DFT results

Crystal, Symmetry, System, Method, Remark, Result, observed
Co3Ag3Cu, Cm, -, MACE-MPA-0 (machine-learned potential), -, VRH shear modulus G 34.56 GPa; VRH Young's modulus 94.70 GPa; Poisson's ratio (Voigt–Reuss–Hill average) 0.370; isotropic aggregate VP 4.237 km s⁻¹; transverse acoustic velocity vT in polycrystalline form 1.925 km s⁻¹; Debye temperature (elastic) 265.9 K, -
Ba₂WAlO₆, Fm3̄m, -, optPBE-vdW, -, E_f -2.94 eV atom⁻¹, -
L12 Mn₃Ge, -, -, r²SCAN, -, a-axis length 3.785 angstrom; theoretical density 7.272 g/cc; average nearest-neighbour interatomic distance 2.676 angstrom; minimum first-shell coordination distance d_min of Ge 2.676 angstrom; first-shell Ge bond distance (max.) 2.676 angstrom, "a = 3.802 Å (powder, X-ray Rietveld refinement)"
T-phase bismuth iron oxide, -, uniaxially strained by +2.4% along [110], HSE, -, highest spin moment of any atom 4.086 μB, "unstrained BiFeO3 (R3c): ordered moment 3.8 μB (for Fe, approximate)"
Mn₆FeInO₂, Fm3̄m, under biaxial strain of -3.6% in the (001) plane, r²SCAN, -, cell volume per atom 13.2 Å³ per atom, -
ordered Hf₀.₅Ti₀.₅As₀.₅Sb₀.₅, P3m1, "P3m1 chemical order, 38% hetero-pairs", HSE, doubtful: it includes the strain energy of another functional's geometry, energy difference ΔE with respect to the P63mc ordered configuration -114.6 meV atom⁻¹, -
Ni₅Sn, Cmmm, under biaxial strain of +3% in the (001) plane, GGA-PBEsol, -, cell volume per atom 11.9 Å³ per atom, -
ScHfNi4Al2, P-6m2, -, HSEsol, -, cell volume per atom 14.0 Å³ per atom, -